Calculated properties

otavite (CdCO3) was studied in DFT (PBE), where its volume equals 12.0 Å³ per atom. In the lab, it shows a volume of 11.39 Å³/atom (diffraction).
C15 ZrMo2 (Fd-3m) was studied in DFT-LDA, where its volume equals 17.5 Å³ per atom. When it is measured, the volume is 18.36 Å³/atom (diffraction).
B2 ScIr (Pm-3m) was studied in MACE-MPA-0 (a learned potential that was trained on PBE), at its own relaxed structure and not DFT's, where its volume equals 16.8 Å³ per atom. When ScIr (Pm-3m) is measured, the volume is 16.48 Å³/atom (diffraction).
Within DFT-LDA, CoP2 (P2_1/c) is found to have a volume of 12.4 Å³ per atom.
zircon-type HoVO4 was studied in r2SCAN+D4, where its volume equals 13.0 Å³ per atom. Experimentally, it has a volume of 13.30 Å³/atom (diffraction).
Within revTPSS, Zr5Pb3 (P63/mcm) is found to have a volume of 23.1 Å³ per atom. As measured, it has a volume of 23.04 Å³/atom (diffraction).
Within rVV10, Sr2SnS3F2 (Pnma) is found to have a volume of 21.3 Å³ per atom. In experiments on it, the volume is 20.79 Å³/atom (diffraction).
Within PBE+D3, fcc Ir (Fm-3m) is found to have a volume of 14.2 Å³ per atom. Experimentally, it has a volume of 14.15 Å³/atom (diffraction).
Within BEEF-vdW, Co2B (I4/mcm) is found to have a volume of 8.8 Å³ per atom. Experimentally, it has a volume of 8.85 Å³/atom (diffraction).
Within HSE06+D3, FeSi-type ReSi is found to have a volume of 13.0 Å³ per atom. In the lab, it shows a volume of 13.61 Å³/atom (diffraction).
Sm2Ti2O5S2 (I4/mmm) was studied in vdW-DF2, where its volume equals 16.4 Å³ per atom. Experimentally, it has a volume of 15.22 Å³/atom (diffraction).
Within HSE06+D3, PbVO3Cl (Pnma) is found to have a volume of 15.6 Å³ per atom.
MgCr2O4 (Cmcm) was studied in BEEF-vdW, where its volume equals 9.7 Å³ per atom. Experimentally, MgCr2O4 (Fd-3m) has a volume of 10.32 Å³/atom (293 K, diffraction).
K3SmAs2S8 (C2/c) was studied in DFT-LDA, where its volume equals 25.3 Å³ per atom. In the lab, it shows a volume of 27.49 Å³/atom (220 K, diffraction).
Within DFT (PBEsol), Ca10Ge16B6O51 (Pba2) is found to have a volume of 11.3 Å³ per atom.
Within SCAN, Ba4Ga4SnSe12 (P-42_1c) is found to have a volume of 29.4 Å³ per atom. Experiment gives Ba4Ga4SnSe12 (P-421c) a volume of 28.69 Å³/atom (153 K, diffraction).
CoSn-type RhPb was studied in B3LYP, where its volume equals 21.9 Å³ per atom. When it is measured, the volume is 20.61 Å³/atom (diffraction).
monoclinic Cu2GeS3 was studied in rev-vdW-DF2, where its volume equals 18.6 Å³ per atom.
SrSn2Se4 (Fdd2) was studied in MS2 (remark: it relaxed far from the starting structure), where its volume equals 30.2 Å³ per atom. In experiments on it, the volume is 28.99 Å³/atom (293 K, diffraction).
Within AM05, LaIn3 (Pm-3m) is found to have a volume of 26.1 Å³ per atom.
DyNiSb (F-43m) was studied in PBE+D3, where its volume equals 20.5 Å³ per atom. Experiment gives DyNiSb (F-43m) a volume of 20.92 Å³/atom (diffraction).
α-ZrCr2 was studied in DFT (PBE), where its volume equals 15.1 Å³ per atom. When ZrCr2 (Fd-3m) is measured, the volume is 15.65 Å³/atom (diffraction).
Within SCAN, L21 Pd2TiSn is found to have a volume of 16.3 Å³ per atom.
Ba2TbNbO6 (I4/m) was studied in r2SCAN+D3, where its volume equals 15.1 Å³ per atom. In experiments on it, the volume is 15.19 Å³/atom (diffraction).